DFT (PBEsol) run on La₄C₂Cl₅ in Immm finished: net magnetic moment = 0.0 μB/atom
r2SCAN+D4 run on CuThNTe in P4/nmm finished: density = 9.06 g/cm³, energy above competing phases = 11 meV/atom
r2SCANh run on Li4ICl3 in I-42m finished: theoretical band gap = 5.9 eV
r2SCAN meta-GGA run on Cs₂AgGdBr₆ in Fm3̄m (remark: the magnetic order is undecided) finished: net magnetic moment = 0.7 μB/atom
DFT (PBEsol) run on Sc₂Co₈Ni₁₃B₆ in Fm3̄m finished: formation energy = -0.3 eV/atom
r2SCAN+rVV10 run on Gd₂CBr₂ in R3̄m finished: density = 6.64 g/cm³, energy above competing phases = 14 meV/atom, cohesive energy = 5.31 eV/atom
r2SCAN meta-GGA run on CaPtAl in Pnma finished: volume = 20 Å³/atom; vs observed: volume 19.82 Å³/atom (293 K, diffraction)
r2SCAN+rVV10 run on Ba₂ScGaTe₅ in Cmc2₁ finished: net magnetic moment = 0.0 μB/atom
r2SCAN+U run on VO in P6₃/mmc finished: energy above competing phases = 34 meV/atom
r2SCAN meta-GGA run on LaCo2PtAl5 in I4mm finished: largest atomic moment = 0.87 μB, magnetisation = 0.00 T, size of the spin polarisation at Fermi level = 0.0 %, lead of parallel spins over the best other order = -1 meV per magnetic atom
HSE06 hybrid DFT run on AlPO₄·6H₂O in P6₃mc finished: theoretical band gap = 7.1 eV
G₀W₀@r2SCAN run on NaCaAlF₆ in P321 finished: least direct gap by G0W0 from r2SCAN = 12.49 eV, excess of the least direct gap over the band gap by G0W0 from r2SCAN = 0.02 eV
r2SCAN+rVV10 run on Cs₂RbAg₃Sb₂ in R3̄m finished: density = 5.36 g/cm³, energy above competing phases = 33 meV/atom, cohesive energy = 2.57 eV/atom
r2SCAN+rVV10 run on RbKAuSb in Pmmn finished: net magnetic moment = 0.0 μB/atom
DFT-LDA run on TiNiSi in F-43m, compare: structure finished: volume in LDA = 13.63 Å³ per atom, formation energy in LDA = -0.848 eV per atom; vs observed: TiNiSi (Pnma): volume 13.19 Å³/atom (diffraction)
r2SCAN meta-GGA run on Ba₃CdTa₂O₉ in P3̄m1 finished: density = 7.84 g/cm³, energy above competing phases = -49 meV/atom, cohesive energy = 6.31 eV/atom
DFT (PBE) run on Cs3VS4 in I-43m finished: formation energy = -1.2 eV/atom
HSE06 hybrid DFT run on SrMgSbH in P3m1 finished: theoretical least direct gap = 2.87 eV, density = 4.16 g/cm³, energy above competing phases = 24 meV/atom
r2SCAN+rVV10 run on CrO(SeO4) in C2/c finished: largest atomic moment = 1.71 μB, magnetisation = 0.27 T, size of the spin polarisation at Fermi level = 100 %, lead of parallel spins over the best other order = 1 meV per magnetic atom
r2SCAN meta-GGA run on MgZnFe₄O₈ in R3m finished: volume = 11 Å³/atom
HSE06 hybrid DFT run on PbFCl-type CaHCl in P4/nmm finished: theoretical band gap = 5.0 eV
a fit to the RPA's screening (on r2SCAN's bands) run on LuAl(BO3)2 in R-3 finished: inverse range of the screening = 1.52 Å⁻¹
r2SCAN meta-GGA run on ZrNiRu₂B₂ in Cmmm finished: volume = 12 Å³/atom
r2SCAN meta-GGA run on EuZn₅ in P6/mmm finished: largest atomic moment = 6.77 μB, magnetisation = 0.00 T, size of the spin polarisation at Fermi level = 0.0 %, lead of parallel spins over the best other order = -18 meV per magnetic atom
r2SCAN meta-GGA run on WRe in Pm-3m finished: formation energy = 0.1 eV/atom
DFT (PBE) run on Hf₂NbTe₂ in I4/mmm finished: theoretical band gap = 0.0 eV
r2SCAN+rVV10 run on K₂Na₂Zn₂PbGe in Pmmn finished: volume = 29 Å³/atom
DFT (PBE) run on BeAl₂SeS₃ in Ima2 finished: density = 3.24 g/cm³, energy above competing phases = 49 meV/atom, cohesive energy = 4.17 eV/atom
r2SCAN meta-GGA run on YAgS₂ in P2₁2₁2₁ finished: density = 4.87 g/cm³, energy above competing phases = 6 meV/atom, cohesive energy = 4.79 eV/atom
r2SCAN+U run on NaCoF₃ in R3c finished: density = 3.82 g/cm³, energy above competing phases = 14 meV/atom
r2SCAN meta-GGA run on MnCoGa₂ in P4₂/mnm finished: volume = 15 Å³/atom; vs observed: MnCoGa2 (Fm-3m): volume 12.47 Å³/atom (diffraction)
r2SCAN+rVV10 run on RbCN in Imm2 finished: volume = 26 Å³/atom